HSE06@PBE gives chrysoberyl (BeAl2O4) a calculated band gap of 7.94 eV. When it is measured, the band gap is 9.0 eV (chrysoberyl, single crystal).

PBE+D3(BJ) predicts that InGaO3 in I4/mcm (P = 7.5 GPa) has a calculated band gap of 0.65 eV. Experimentally, InGaO3 (β-Ga2O3 type, C2/m) at ambient pressure has a band gap of 3.3 eV (approximate).

revPBE gives rhombohedral Al4C3 a calculated band gap of 1.30 eV. As measured, Al4C3 (R-3m) has a band gap of 3.0 eV (approximate value).

LAK gives Cr3NiAs4 in P-3m1 a calculated band gap of 0.00 eV.

GGA-PBEsol gives KSrZrNbO6 in F-43m a calculated band gap of 2.35 eV.

GGA-PBE gives TiOHCl in Pmm2 a calculated band gap of 0.00 eV.

DFT-LDA predicts that TiWN in P31m (-1.2% isotropic strain within the (0001) plane) has a calculated band gap of 0.00 eV.

GLLB-SC gives ScB7N8 in Cm a calculated band gap of 2.56 eV.

GGA-PBEsol gives CoZn4O5 in P3m1 a calculated band gap of 0.00 eV. Experiment gives Zn0.8Co0.2O (alloy, wurtzite, P63mc) a band gap of 3.17 eV (nanostructure, UV-Vis absorption).

HSE06@PBE gives AgHF2 in R-3m (fixed NaHF2 cell) a calculated band gap of 3.38 eV.

HSE06@PBE predicts that HfSiO4 in P-3m1 (fixed GeSiO4 cell) has a calculated band gap of 5.38 eV. Measurements on unstrained HfSiO4 (amorphous) find a band gap of 6.0 eV.

GGA-PBE gives Co3NiSi8 in Pmmm (+4.5% uniaxial strain along [100], other dimensions held) a calculated band gap of 0.00 eV.